Simulation summary

* wurtzite tin carbide, initially wurtzite: r2SCAN volume 16.1 Å³/atom
* Cs2Cu2Cl3Br3 (space group Cm), -0.8% uniaxial strain along [010]: SevenNet-0+D3(BJ) (machine-learned potential) volume 27.7 Å³/atom
* NbTaP2 (space group P-6m2), -1% uniaxial strain along [1-100]: PBE volume 15.9 Å³/atom
* orthorhombic ordered TiSi$_{0.5}$Ge$_{0.5}$ (space group Pmma), +4.5% isotropic strain within the (100) plane: PET-MAD-S 1.6 (machine-learned potential) (remark: doubtful: it relaxed to a cell whose proportions differ from the given one's by over 8%) volume 17.6 Å³/atom
* WMoS4 (space group Cm): r2SCAN+D3(BJ) volume 17.9 Å³/atom
* cubic Ba$_{2}$PbSnO$_{6}$ (space group Fm$\bar{3}$m), at 6 GPa: LDA volume 14.2 Å³/atom
* Fe2Ni (space group P-3m1), -1% biaxial strain in the (0001) plane: EAM (force field) volume 11.3 Å³/atom
* monoclinic ordered Hf$_{0.5}$Ti$_{0.5}$O$_{2}$ (space group P2$_{1}$/c), +1% axial strain in the [100] direction: PBEsol volume 11.4 Å³/atom
* tetragonal Ba$_{2}$NbSnO$_{6}$ (space group P4/mmm): PBE volume 15.5 Å³/atom
* monoclinic Y$_{2}$ScInN$_{4}$ (space group P2/m): RPBE volume 13.9 Å³/atom
* alpha-quartz silica (space group P3$_{2}$21): PW91 volume 12.8 Å³/atom [lab value: volume 12.58 Å³/atom (298 K, diffraction)]
* trigonal Lu$_{2}$ScIn$_{9}$ (space group P$\bar{3}$m1), -2.4% isotropic strain within the (11$\bar{2}$0) plane: PET-OMAD-S (machine-learned potential) volume 22.3 Å³/atom
* O3-NaCrO2 (space group R-3m): PBEsol (remark: not the ground state) volume 10.2 Å³/atom
* hexagonal AuAg (space group P$\bar{6}$m2): PBE volume 17.9 Å³/atom
* trigonal InGa$_{4}$AlN$_{6}$ (space group P3m1): r2SCAN volume 11.9 Å³/atom
* AlB3As4 (space group Pmm2): PBE+D4 volume 19.2 Å³/atom